First-principles data

According to PET-OMAD-S (machine-learned potential), NiAs-type SnCu in #194 (+2.4% biaxial strain in the (10-10) plane) has a V/N of 18.7 Å³ per atom. As measured, unstrained SnCu (P63/mmc) has a volume of 19.33 Å³/atom (diffraction). According to SevenNet-0 (machine-learned potential), InAlN2 in I-42d has a V/N of 13.1 Å³ per atom. According to r2SCAN, Bi2O2Se in I4/mmm has a V/N of 18.6 Å³ per atom. Experimentally, Bi2O2Se (I4/mmm) has a volume of 18.49 Å³/atom (diffraction). According to SCAN+rVV10, Ba3Ca3Bi2SbH3 in R32 has a V/N of 28.7 Å³ per atom.